NbMo8 in I4/mmm, neutral Nb-on-Mo antisite (next to 8 Mo), 27-atom cell, Nb-rich
functional: r2SCAN meta-GGA
defect formation energy: -0.36 eV

(110)-oriented tetragonal CrGeO4 surface in I41md, t_film = 4.4 Å
functional: r2SCAN+rVV10
ionization potential: 7.12 eV

cubic Zn2IrTi in F-43m
functional: HSE06 hybrid DFT
density of states within about 0.4 eV of the Fermi level: 0.536 states/eV per atom

orthorhombic In2MgSr8 in Immm, Al-on-In substitution (Al(In)), sublattice concentration 1/6
functional: r2SCAN meta-GGA
density of states within about 0.4 eV of the Fermi level: 0.799 states/eV per atom

BaCrO4 in Cmcm
functional: PET-MAD-S 1.6 (machine-learned potential)
bulk modulus: 45 GPa
measured: BaCrO4 (Pnma): bulk modulus = 53 GPa (high-pressure X-ray diffraction in methanol-ethanol)

orthorhombic Pt3NiRh3 in Cmcm
functional: r2SCAN meta-GGA
remark: doubtful
energy of mixing from Rh3Ni4 and Rh3Pt4 in the I4/mmm structure: -37.33 meV/atom

rhombohedral Ta3Ti5C4 in R3m, neutral Ti monovacancy (V(Ti)) (site 3 of 3), 24-atom supercell, referenced to the pure elements
functional: r2SCAN meta-GGA
defect formation energy: 4.58 eV

monoclinic NbZrHf2S8 in Pm
functional: TASK
density of states within about 0.4 eV of the Fermi level: 0.282 states/eV per atom

trigonal SnHgSe in P3m1
functional: HSE06 hybrid DFT
computed smallest direct gap: 1.085 eV

trigonal HgCd3Sn4S8 in P-3m1
functional: HSE06 hybrid DFT
computed band gap: 0.00 eV

Nb4WC2N3 in P3m1, Si substituting for C (site 2 of 2), 12.5% Si
functional: r2SCAN+SOC
density of states within about 0.4 eV of the Fermi level: 0.347 states/eV per atom

(11-20)-oriented hexagonal SnPdAg2 surface in P-6m2, t_film = 6.0 Å
functional: r2SCAN+SOC
remark: doubtful
density of states within about 0.2 eV of the Fermi level: 0.451 states/eV per atom

A15 V3Ge in Pm-3n, Mo-on-vanadium substitution (Mo(V)), 4.17% Mo substitution
functional: r2SCAN meta-GGA
lattice constant a: 4.744 Å
mean distance from the doped site to its 14 nearest neighbours: 2.772 Å
change in volume per atom: 0.551 %

monoclinic Zn4STeSe2 in Pm
functional: SevenNet-l3i5 (machine-learned potential)
shear modulus (Hill average): 20.20 GPa
Young's modulus (Hill average): 54.08 GPa
highest zone-centre vibration of the computed cell: 284.1 cm⁻¹
energy of mixing from Zn4STe3 and Zn4SSe3 in the R3m structure: 10.78 meV/atom
Poisson's ratio (Hill average): 0.339
longitudinal speed of sound in a polycrystal: 4.085 km/s

(001)-oriented monoclinic CuScCaSe3 surface in P21/m, t_film = 16.9 Å
functional: HSE06 hybrid DFT
surface energy: 0.33 J/m²

tetragonal Zn7PdCa2 in P-4m2, neutral Pd antisite on the Zn site (Pd(Zn)) (site 1 of 5), 30-site supercell
functional: AM05
remark: doubtful
density of states within about 0.4 eV of the Fermi level: 0.404 states/eV per atom

tetragonal NbK2RbO4 in I-42m
functional: DFT (PBEsol)
remark: without LO-TO splitting
top optical phonon: 800 cm⁻¹

orthorhombic WYN3 in Ama2
functional: vdW-DF-C09
remark: doubtful: it includes the strain energy of another functional's geometry
energy of formation: -1.38 eV per atom

trigonal SbSe in P-3m1
functional: r2SCAN+D3(BJ)
lattice constant a: 4.078 Å
lattice constant c: 23.14 Å

(100)-oriented orthorhombic Au4Si surface in C2221, t_film = 11.7 Å
functional: r2SCAN meta-GGA
density of states within about 0.2 eV of the Fermi level: 0.197 states/eV per atom

MgZn4 in C2/m, In substituting for Zn (site 1 of 2), 1 in 24
functional: DFT-LDA
remark: doubtful
density of states within about 0.4 eV of the Fermi level: 0.296 states/eV per atom

LaPd4In2 in I4/mmm
functional: vdW-DF2
volume: 21.8 Å³ per atom

tetragonal Cu3RhMg4 in P4/mmm, Fe-on-Rh substitution (Fe(Rh)), sublattice concentration 1/4
functional: PBEsol+SOC
density of states within about 0.4 eV of the Fermi level: 0.443 states/eV per atom
net spin moment of the cell: 2.507 μB
largest spin moment on one atom: 2.400 μB
largest orbital moment on one atom, in size: 0.123 μB

monoclinic Y5La3O12 in Pm
functional: DFT (PBEsol)
energy of formation: -3.50 eV per atom